According to SevenNet-l3i5 (machine-learned potential), orthorhombic ordered Cd0.2Hg0.2Zn0.6Se [Imm2, #44] (remark: without LO-TO splitting) has a highest phonon wavenumber at q = 0 (without LO–TO splitting) of 203 cm-1. Experiment gives RbH (Fm-3m) a band gap of 4.91 eV (powder, optical transmission). At the HSE06 hybrid DFT level, RbH [Pm-3m] shows a calculated largest spacing between adjacent energy levels near the Fermi level of 3.269 eV and a calculated highest occupied to lowest unoccupied eigenvalue gap of 3.269 eV. At the r2SCAN meta-GGA level, tetragonal CaInN [P4/nmm, #129] shows a formation enthalpy of -0.7 eV/atom. At the GFN1-xTB (tight binding) level, a neutral S vacancy (site 3 of 3) in W3MoS6Se2 [P-6m2] (36-atom cell) (remark: doubtful: it relaxed to a cell whose proportions differ from the given one's by over 8%) shows a calculated largest spacing between adjacent energy levels near the Fermi level of 0.324 eV and a calculated highest occupied to lowest unoccupied eigenvalue gap of 0.000 eV. According to HSE06 hybrid DFT, the neutral point defect H(i) in triclinic PtInF6 [P-1, #2] (pure-element reservoirs, 32-atom supercell) (remark: doubtful: it includes the strain energy of another functional's geometry) has a defect formation energy of -2.2 eV. According to BEEF-vdW, the (10-10) surface of MgCu5 [R32] (3.9 Å film) has a D(E) averaged from about 0.2 eV below to about 0.2 eV above E_F of 0.370 states/eV per atom. According to r²SCAN+D3(BJ), a neutral P vacancy in ZnPVO5 [C2/c] (32-atom cell) has a net magnetic moment of the simulation cell (spin only) of 3 Bohr magnetons and a largest atomic spin magnetic moment of 0.787 Bohr magnetons. According to HSE06 hybrid DFT, the neutral point defect Va(Zn) (site 2 of 3) in monoclinic Mg3CdZn3O7 [Cm, #8] (pure-element reservoirs, 28-atom supercell) (remark: doubtful: it includes the strain energy of another functional's geometry) has a defect formation energy of 6.7 eV. According to DFT (PBEsol), the (010) surface of orthorhombic Ru5Pt2 [Immm, #71] (3.8 Å thick film) has a work function φ of 5.2 eV. According to r2SCAN meta-GGA, the point defect Pb(Nb) in orthorhombic NbPdSi [Pnma, #62] (25% Pb doping) has an a of 6.694 Å, a b-axis length of 3.744 Å, a unit-cell parameter c of 7.676 Å, a ⟨d⟩ from the doped site to its 13 NNs of 3.040 Å and a lattice volume change on a per-atom basis of 6.395 %. At the HSE06 hybrid DFT level, orthorhombic AlGaTiO5 [Cmc2_1, #36] shows a calculated band gap of 4.8 eV. At the PET-OMat-S (machine-learned potential) level, the (010) surface of orthorhombic CoNi5Zn6 [Cmmm, #65] (11.6 Å thick film) shows a surface energy per unit area of 1.5 J m-2.